First-principles data

Fe7InN2 (P4/mmm, no. 123)
functional: PBEsol+DMFT
largest paramagnetic-state d-shell local moment at long times: 2.591 μ_B
largest instantaneous d-shell moment m_inst: 2.816 μ_B

C2N2O6S2 (C2/c, no. 15), at a pressure of 3 GPa
functional: r²SCAN+D3(BJ)
remark: doubtful
direction-averaged hole mass mh (harmonic mean): 6.084 m₀

CuAlSe2 (R3m, no. 160)
functional: r²SCAN
mean atomic volume: 21.8 Å3/atom
measured: CuAlSe2 (I-42d): volume 21.54 Å³/atom (diffraction)

Na2TaVS4 (P-6, no. 174)
functional: MS0
calculated band gap: 0.28 eV

Mg2Al (Cmcm, no. 63)
functional: SevenNet-l3i5 (machine-learned potential)
bulk modulus B0: 45 GPa

Pt5S8Se2 (P-3m1), +3% uniaxial strain along [1-100]
functional: r²SCAN+D3(BJ)
mean atomic volume: 19.0 Å3/atom

InGaAsSb (P4/mmm)
functional: optB88-vdW
mean atomic volume: 25.3 Å3/atom

Hf3Al (Pm-3n, no. 223), using the Nb3Al cell parameters
functional: r²SCAN
⟨dNN⟩: 2.669 Å
average Hf-site bond length (14 nearest neighbors): 3.012 Å

Mn3CoFe6Ni6 (I4mm, no. 107), uniaxial strain ∥ [001]: +1.5%
functional: MACE-MPA-0 (machine-learned potential)
mean atomic volume: 11.7 Å3/atom

Pu4As3P (Pm-3m, no. 221), +1.5% (001) biaxial strain
functional: AM05
magnetic moment per atom: 2.49 Bohr magnetons per atom

γ''-NbNi3 (I4/mmm)
functional: r²SCAN
mean atomic volume: 12.1 Å3/atom
measured: volume 12.14 Å³/atom (diffraction)

Ta2WNbSe8 (P-6m2, no. 187)
functional: r²SCAN+rVV10
near-Fermi-level density of states (DOS, window half-width ≈ 0.4 eV): 0.516 states/eV per atom

TaAu6Sb (P4/mmm, no. 123)
functional: HSE12s
mean atomic volume: 18.6 Å3/atom

karrooite (MgTi2O5) (Cmcm, no. 63)
functional: HSE06
calculated band gap: 4.51 eV
measured: band gap 3.4 eV (pseudobrookite)

Pt4Ge (P-1, no. 2)
functional: r²SCAN
mean atomic volume: 15.4 Å3/atom

rhombohedral Se (R-3, no. 148)
functional: rSCAN
me*: 0.59 m₀